Compound & Symmetry & System & Method & Remark & Result & measured \\
\hline
WCrGe2Si2 & Amm2 & +1% biaxial strain in the (100) plane & r2SCAN & doubtful & density of states within about 0.2 eV of the Fermi level 0.099 states/eV per atom & - \\
RuFeS$_{4}$ & P2/m, No. 10 & - & PBEsol & without LO-TO splitting & highest zone-center phonon frequency 479 cm⁻¹ & - \\
W3MoTe8 & Pm & at 2 GPa & LDA & - & density of states within about 0.4 eV of the Fermi level 0.292 states/eV per atom & - \\
HfSnSe$_{4}$ & - & 2D sheet, on the lattice of HfSnS4 & revPBE & doubtful & density of states within about 0.2 eV of the Fermi level 0.189 states/eV per atom & - \\
K$_{2}$Sn$_{2}$Se$_{5}$ & C2/c, No. 15 & +1% biaxial strain in the (010) plane & PBEsol & - & volume 30.0 Å³ per atom & - \\
LiMg$_{2}$ & P6$_{3}$/mmc, No. 194 & +1% uniaxial strain along [0001] & PBEsol & - & volume 21.4 Å³ per atom & - \\
HfNb$_{2}$CN$_{2}$ & Imm2, No. 44 & +2.4% uniaxial strain along [010] & PBE & - & density of states within about 0.2 eV of the Fermi level 0.335 states/eV per atom & - \\
SnSi$_{3}$ & R3m, No. 160 & on the lattice of GeSi3 & PBEsol & - & mean distance to the nearest neighbour 2.340 Å; mean distance from the Sn site to its 4 nearest neighbours 2.451 Å & - \\
GeSi$_{2}$O$_{6}$ & C2, No. 5 & - & PBE & - & formation energy -2.38 eV per atom & - \\
Ba3HfZr2O9 & Cmmm & -1.5% biaxial strain in the (001) plane & PET-OMAD-S (machine-learned potential) & - & energy relative to the unstrained cell 7.467 meV/atom; mean in-plane stress, positive in tension -5.679 GPa & - \\
Y$_{2}$Sc$_{2}$AlN$_{5}$ & R-3m, No. 166 & - & PBEsol & - & formation energy -1.75 eV per atom & - \\
cubic perovskite CsPbCl$_{3}$ & - & - & PET-OMAD-S (machine-learned potential) & - & volume 35.4 Å³ per atom & volume = 35.22 Å³/atom (diffraction) \\
Cd2AsI & P-6m2 & at 1 GPa & MACE-MPA-0 (machine-learned potential) & - & volume 27.8 Å³ per atom & - \\
ZnAuCu & Imma & - & PET-MAD-S 1.6 (machine-learned potential) & without LO-TO splitting & highest zone-center phonon frequency 329 cm⁻¹ & - \\
Cs2Cu2TiSe4 & P42/mcm & at 0.5 GPa & PBEsol & - & calculated smallest direct gap 1.558 eV & - \\
In$_{2}$TaNbP$_{4}$I$_{4}$ & - & 2D sheet & HSE06@PBE & doubtful & electron affinity 5.07 eV & - \\
GaAlN$_{2}$ & Pmn2$_{1}$, No. 31 & - & PBE & - & volume 11.4 Å³ per atom & - \\
In$_{5}$P$_{3}$Sb$_{2}$ & Cm, No. 8 & +3.6% biaxial strain in the (001) plane, other dimensions held & MACE-MPA-0 (machine-learned potential) & - & energy relative to the unstrained cell 26.75 meV/atom; mean in-plane stress, positive in tension 3.648 GPa & - \\
wurtzite ZnSe & P6$_{3}$mc, No. 186 & - & LDA & - & lowest optical phonon at the zone centre (negative if imaginary) 49.17 cm⁻¹ & - \\
MgVPBr & Pmm2, No. 25 & - & r2SCAN & - & density of states within about 0.2 eV of the Fermi level 0.390 states/eV per atom; mean Fermi velocity 3.370 10⁵ m/s; spin polarisation near the Fermi level 96.11 %; largest spin moment on one atom 2.531 μB & - \\
Li$_{2}$CuTeS$_{3}$I & Cm, No. 8 & +1% biaxial strain in the (010) plane & PBE & - & lattice constant a 8.873 Å; lattice constant b 7.586 Å; density 3.612 g/cm³; mean distance to the nearest neighbour 2.423 Å; shortest distance from Li to its first shell of neighbours 2.518 Å; longest distance from Li to its first shell of neighbours 2.665 Å & - \\
WTe$_{2}$ & - & 2D sheet & HSEsol & doubtful: the step to a band edge, which was taken from another method's bands, may not hold here & ionization potential 5.11 eV & - \\
α-GaPO$_{4}$ & P3$_{1}$21, No. 152 & +1.5% biaxial strain in the (0001) plane & PBE & - & energy relative to the unstrained cell 0.845 meV/atom; mean in-plane stress, positive in tension 0.974 GPa & - \\
Sn$_{2}$GeSb & Cm, No. 8 & - & PET-MAD-S 1.6 (machine-learned potential) & - & lowest optical phonon at the zone centre (negative if imaginary) 39.04 cm⁻¹ & - \\